Calculated properties

hexagonal aluminum nitride in P63/mmc, no. 194 was studied in HSE06@PBE, where its calculated energy gap equals 2.94 eV. When AlN (hexagonal, P63mc) is measured, the band gap is 6.28 eV (0 K).

hexagonal cadmium telluride in P63/mmc, no. 194 was studied in DFT-HSE06, where its calculated energy gap equals 0.00 eV. Experiment gives CdTe (cubic, F-43m) a band gap of 1.44 eV (direct).

monoclinic W3VGe2Si6 in Cm, no. 8 (+2% isotropic strain within the (100) plane) was studied in DFT-PBE, where its calculated energy gap equals 0.00 eV.

GeO2 in Pa-3 (at 3 GPa) was studied in TPSS, where its calculated energy gap equals 1.47 eV. When GeO2 (rutile, P42/mnm) at ambient pressure is measured, the band gap is 4.68 eV.

orthorhombic ZrHfN2 in Pmma, no. 51 was studied in DFT-r2SCAN, where its calculated energy gap equals 0.00 eV.

Within DFT-PBE, tetragonal PbSi4C3Ge2 in I-4m2, no. 119 is found to have a calculated energy gap of 0.00 eV.

A 2D form of magnesium thioaluminate was studied in SCAN, where its calculated energy gap equals 2.54 eV.

rhombohedral GaInSSe in R3m, no. 160 (+1.5% strain applied along the [11-20] axis) was studied in HSE06@PBE, where its calculated energy gap equals 1.41 eV.

tetragonal lanthanum copper oxyselenide in P4/nmm, no. 129 (+2% isotropic strain within the (110) plane) was studied in GW (G0W0@PBEsol), where its calculated energy gap equals 2.08 eV. Experimentally, unstrained LaCuOSe (P4/nmm) has a band gap of 2.8 eV (direct).

Within DFT-HSE06, zinc-blende InP in F-43m (-3% uniaxial strain along [110]) is found to have a calculated energy gap of 1.13 eV. In the lab, unstrained InP (F-43m) shows a band gap of 1.34 eV (298 K).

orthorhombic GaInN2 in Pmc21, no. 26 (-1.5% strain applied along the [010] axis) was studied in PBE+D4, where its calculated energy gap equals 0.58 eV. In experiments on In0.5Ga0.5N (alloy, wurtzite, P63mc), the band gap is 1.75 eV (film, 295 K, optical absorption).

Within DFT-r2SCAN, a 2D form of magnesium oxide is found to have a calculated energy gap of 3.51 eV.